At the PBEsol level, PdRu6Sn4 (#156) shows a density of 10.85 g/cm³, a mean nearest-neighbour distance of 2.615 angstrom, an a-axis length of 4.397 angstrom, a lattice parameter c of 10.86 angstrom and a mean first-shell distance at the Ru site of 2.845 angstrom.
According to HSE06, Cd4ZnHgSe6 (#1) has a density of 5.870 g/cm³, a mean nearest-neighbour distance of 2.582 angstrom, an a-axis length of 7.439 angstrom, a cell parameter along the b axis of 7.444 angstrom, a lattice parameter c of 7.440 angstrom and a mean distance between the selenium site and the 4 closest atoms of 2.633 angstrom.
At the PBEsol level, Pb3Hg3S2Se4 (#164) shows a density of 9.027 g/cm³, a mean nearest-neighbour distance of 2.888 angstrom, an a-axis length of 4.131 angstrom, a lattice parameter c of 19.96 angstrom and a mean distance between the mercury site and the 6 closest atoms of 2.866 angstrom.
At the HSE06 level, ZnIn3AsSe4 (#1) (P1-ordered, unlike-pair fraction 39%) shows a density of 5.221 g/cm³, a mean nearest-neighbour distance of 2.550 angstrom, an a-axis length of 7.193 angstrom, a cell parameter along the b axis of 7.222 angstrom and a lattice parameter c of 11.00 angstrom.
Measurements on Xe (fcc, Fm-3m) find a density of 3.78 g/cm³. According to HSE06+D3, Xe (#69) has a density of 2.774 g/cm³, a mean nearest-neighbour distance of 4.510 angstrom, an a-axis length of 4.722 angstrom, a cell parameter along the b axis of 7.881 angstrom, a lattice parameter c of 16.89 angstrom and a minimum distance from Xe to any other atom of 4.510 angstrom.
According to HSE06, HgPbTe2 (#115) has a density of 6.621 g/cm³, a mean nearest-neighbour distance of 2.938 angstrom, an a-axis length of 4.817 angstrom, a lattice parameter c of 7.166 angstrom and a mean distance between the tellurium site and the 4 closest atoms of 3.008 angstrom.
At the r²SCAN level, VNi (#51) shows a density of 7.856 g/cm³, a mean nearest-neighbour distance of 2.479 angstrom, an a-axis length of 12.42 angstrom, a cell parameter along the b axis of 2.502 angstrom, a lattice parameter c of 4.474 angstrom and a minimum distance from Ni to any other atom of 2.476 angstrom.
At the r²SCAN level, MoWIr4Cd2 (#123) shows a density of 16.73 g/cm³, a mean nearest-neighbour distance of 2.729 angstrom, an a-axis length of 4.038 angstrom, a lattice parameter c of 7.751 angstrom and a mean distance between the cadmium site and the 12 closest atoms of 2.896 angstrom.
According to r2SCAN+rVV10, InB3N2P2 (#25) has a density of 3.487 g/cm³, a mean nearest-neighbour distance of 1.713 angstrom, an a-axis length of 3.065 angstrom, a cell parameter along the b axis of 6.692 angstrom, a lattice parameter c of 5.508 angstrom and a mean distance between the phosphorus site and the 3 closest atoms of 1.803 angstrom.
At the r²SCAN level, Mg2Sc6O (#225) ((110) biaxial strain, ε = -1.5%) shows a density of 3.019 g/cm³, a mean nearest-neighbour distance of 2.428 angstrom, a shortest center-to-vertex distance in the Mg coordination polyhedron of 3.168 angstrom, a longest center-to-vertex distance in the Mg coordination polyhedron of 3.240 angstrom and an out-of-plane strain normal to (110) of 0.730 %.
Experimentally, C (P63/mmc) has a = 2.49, c = 4.144 Å (diffraction). Experimentally, C (phase not stated) has a density of 3.5 g/cm³ (293 K, higher of two allotrope values). At the r²SCAN level, lonsdaleite (C) shows a density of 3.518 g/cm³, a mean nearest-neighbour distance of 1.538 angstrom, an a-axis length of 2.505 angstrom, a lattice parameter c of 4.172 angstrom and a mean distance between the carbon site and the 4 closest atoms of 1.544 angstrom.
Measurements on TiFeO3 (ilmenite, R-3) find a density of 4.786 g/cm³ (293 K). At the PBEsol level, TiFeO3 (#221) (remark: doubtful) shows a density of 5.295 g/cm³, a mean nearest-neighbour distance of 1.962 angstrom, an a-axis length of 3.623 angstrom and a mean distance between the iron site and the 6 closest atoms of 1.812 angstrom.
Measurements on HfPd2 (I4/mmm) find a = 3.399, c = 8.658 Å (MoSi2 type). According to r²SCAN, MoSi2-type HfPd2 has a density of 12.91 g/cm³, a mean nearest-neighbour distance of 2.782 angstrom, an a-axis length of 3.398 angstrom, a lattice parameter c of 8.723 angstrom and a mean distance between the hafnium site and the 12 closest atoms of 2.914 angstrom.
At the r²SCAN level, NbCr2MnO8 (Cm) shows a density of 4.519 g/cm³, a mean nearest-neighbour distance of 1.854 angstrom, an a-axis length of 12.20 angstrom, a cell parameter along the b axis of 3.793 angstrom, a lattice parameter c of 6.328 angstrom and a conventional-cell β of 107.6 °.
As measured, Sn (white, tetragonal, I41/amd) has a density of 7.31 g/cm³ (298 K). At the r²SCAN level, simple cubic Sn shows a density of 6.885 g/cm³, a mean nearest-neighbour distance of 3.059 angstrom, an a-axis length of 3.059 angstrom and a mean distance between the tin site and the 6 closest atoms of 3.059 angstrom.
According to r²SCAN, AgCu2Al4 (Cmmm) has a density of 5.369 g/cm³, a mean nearest-neighbour distance of 2.540 angstrom, an a-axis length of 6.109 angstrom, a cell parameter along the b axis of 8.381 angstrom, a lattice parameter c of 4.143 angstrom and a mean distance between the silver site and the 12 closest atoms of 2.737 angstrom.
According to PBEsol, LaGaH4F2 (#139) has a density of 3.039 g/cm³, a lattice parameter c of 8.623 angstrom and a mean distance between the lanthanum site and the 6 closest atoms of 2.276 angstrom.
At the PBEsol level, Hf4Mn2Fe3Co3 (#12) shows a density of 12.12 g/cm³, a mean nearest-neighbour distance of 2.524 angstrom, an a-axis length of 8.463 angstrom, a cell parameter along the b axis of 4.874 angstrom, a lattice parameter c of 8.272 angstrom and a conventional-cell β of 110.2 °.
According to r²SCAN, Ba2SrCdTe4 (P2/m) has a density of 5.330 g/cm³, a mean nearest-neighbour distance of 3.290 angstrom, an a-axis length of 8.282 angstrom, a cell parameter along the b axis of 4.744 angstrom, a lattice parameter c of 8.320 angstrom and a conventional-cell β of 110.1 °.
At the HSE06 level, Cs5AuAsP (R-3m) (R-3m order with 0% unlike pairs) shows a density of 5.057 g/cm³, a mean nearest-neighbour distance of 3.240 angstrom, an a-axis length of 6.231 angstrom and a lattice parameter c of 56.69 angstrom.
According to r²SCAN, Sc2Rh4CdAl (#123) has a density of 8.568 g/cm³, a mean nearest-neighbour distance of 2.697 angstrom, an a-axis length of 4.426 angstrom, a lattice parameter c of 6.340 angstrom and a mean distance between the cadmium site and the 14 closest atoms of 2.933 angstrom.
According to r²SCAN, Sr4SSe3 (#65) has a density of 4.270 g/cm³, a mean nearest-neighbour distance of 3.094 angstrom, an a-axis length of 8.801 angstrom, a cell parameter along the b axis of 12.44 angstrom, a lattice parameter c of 4.399 angstrom and a mean distance between the strontium site and the 6 closest atoms of 3.111 angstrom.
At the HSE06 level, Rb3NaAu2P2 (Pm) shows a density of 5.066 g/cm³, a mean nearest-neighbour distance of 2.852 angstrom, an a-axis length of 6.211 angstrom, a cell parameter along the b axis of 6.245 angstrom, a lattice parameter c of 6.425 angstrom and a conventional-cell β of 104.7 °.
At the PBEsol level, Mn4Fe4Pt (#139) shows a density of 10.38 g/cm³, a mean nearest-neighbour distance of 2.369 angstrom, an a-axis length of 8.574 angstrom, a lattice parameter c of 2.779 angstrom and a mean distance between the platinum site and the 8 closest atoms of 2.560 angstrom.